Calculated properties

Within r2SCAN meta-GGA, GeCuPF (P4/mmm) (in the unit cell of SnCuPF) is found to have a density of states within about 0.2 eV of the Fermi level of 0.202 states/eV per atom, a mean Fermi velocity of 10.28 10⁵ m/s, a shear modulus (Hill average) of 30.13 GPa, a Young's modulus (Hill average) of 71.86 GPa, an elastic constant C11 of 59.87 GPa and an elastic constant C12 of -6.72 GPa. Within r2SCAN meta-GGA, La₂TiCoO₆ (Fm3̄m) is found to have a density of states within about 0.2 eV of the Fermi level of 0.471 states/eV per atom, a spin polarisation near the Fermi level of -100 % and a largest spin moment on one atom of 2.659 μB. Experiment gives La2TiCoO6 (P21/c) an ordered moment of 2.88 μB (for Co, 1.5 K, neutron powder diffraction). ZrTi₃Si₃Ge (Pm) (-0.75% (010) biaxial strain) was studied in r2SCAN meta-GGA, where its density of states within about 0.2 eV of the Fermi level equals 0.257 states/eV per atom. Within DFT (PBE), HfTaC₂ (R3m) is found to have a density of states within about 0.2 eV of the Fermi level of 0.351 states/eV per atom and a mean Fermi velocity of 5.086 10⁵ m/s. Within vdW-DF-cx, LaIrSi₃ (I4mm) is found to have a density of states within about 0.2 eV of the Fermi level of 0.325 states/eV per atom. Within DFT-LDA, NbTi₃C₄ (R3̄m) (-2% (0001) biaxial strain) is found to have a density of states within about 0.2 eV of the Fermi level of 0.252 states/eV per atom, an energy relative to the unstrained cell of 15.95 meV/atom and a mean in-plane stress, positive in tension of -13.01 GPa. Within rSCAN, Co3NiGe4 (R3) is found to have a density of states within about 0.2 eV of the Fermi level of 0.444 states/eV per atom. VGeSi (Fdd2) was studied in LDA (VWN), where its density of states within about 0.2 eV of the Fermi level equals 0.597 states/eV per atom. Hf₄CN₃ (Cmmm) (+3% (100) biaxial strain) was studied in DFT-LDA, where its density of states within about 0.2 eV of the Fermi level equals 0.271 states/eV per atom. Within DFT-LDA, IrCo₃ (P6̄m2) is found to have a density of states within about 0.2 eV of the Fermi level of 1.344 states/eV per atom, a mean Fermi velocity of 2.588 10⁵ m/s, a spin polarisation near the Fermi level of 6.65 % and a largest spin moment on one atom of 1.603 μB. 1T-nickel ditelluride (P3̄m1) (-2% [0001] uniaxial strain) was studied in PBE+D3(BJ), where its density of states within about 0.2 eV of the Fermi level equals 0.516 states/eV per atom, its mean Fermi velocity equals 6.080 10⁵ m/s, its energy relative to the unstrained cell equals 2.190 meV/atom and its uniaxial stress, positive in tension equals -1.407 GPa. Within DFT (PBE), cadmium(II) selenide (CdSe) (P6₃/mmc) is found to have a density of states within about 0.2 eV of the Fermi level of 0.021 states/eV per atom and an energy relative to the wurtzite structure of 176.4 meV/atom. CaTiB₄C₄ (P4/m) (-1% (001) biaxial strain) was studied in DFT (PBEsol), where its density of states within about 0.2 eV of the Fermi level equals 0.133 states/eV per atom, its energy relative to the unstrained cell equals 4.973 meV/atom and its mean in-plane stress, positive in tension equals -8.419 GPa. magnesium dioxide (MgO₂) (Fm3̄m) was studied in LAK, where its density of states within about 0.2 eV of the Fermi level equals 1.105 states/eV per atom and its mean Fermi velocity equals 3.870 10⁵ m/s. Within revTPSS, TaZr₂N₃ (I4/mmm) is found to have a density of states within about 0.2 eV of the Fermi level of 0.351 states/eV per atom. B1 zirconium(III) nitride was studied in SCAN, where its density of states within about 0.2 eV of the Fermi level equals 0.323 states/eV per atom. Within DFT (PBEsol), Li₂TaNbSe₆ (P4/m) is found to have a density of states within about 0.2 eV of the Fermi level of 0.262 states/eV per atom. 1T-tantalum disulphide (+0.5% [11̄00] uniaxial strain) was studied in DFT (PBEsol), where its density of states within about 0.2 eV of the Fermi level equals 0.475 states/eV per atom and its mean Fermi velocity equals 5.516 10⁵ m/s. TaCr₃Si₄ (R3) (+3% strain along [0001], no Poisson relaxation) was studied in DFT (PBEsol), where its density of states within about 0.2 eV of the Fermi level equals 0.922 states/eV per atom, its energy relative to the unstrained cell equals 12.62 meV/atom and its uniaxial stress, positive in tension equals 10.29 GPa. Within DFT (PBEsol), IrPd₂NiGe₂ (P4̄m2) (-1.2% [100] uniaxial strain) is found to have a density of states within about 0.2 eV of the Fermi level of 0.375 states/eV per atom, an energy relative to the unstrained cell of 0.631 meV/atom and a uniaxial stress, positive in tension of -1.073 GPa. Within rev-vdW-DF2, HfReS₂Se₂ (P3m1) is found to have a density of states within about 0.2 eV of the Fermi level of 0.528 states/eV per atom. copper indium oxide (CuInO₂) (R3m) (+0.75% [112̄0] uniaxial strain) was studied in DFT (PBEsol), where its density of states within about 0.2 eV of the Fermi level equals 0.359 states/eV per atom and its mean Fermi velocity equals 1.683 10⁵ m/s. Within DFT-LDA, Sr₃Zr₃In₂N₂ (P4̄m2) is found to have a density of states within about 0.2 eV of the Fermi level of 0.577 states/eV per atom. Within DFT (PBEsol), IrMoO₅ (Amm2) is found to have a density of states within about 0.2 eV of the Fermi level of 0.266 states/eV per atom.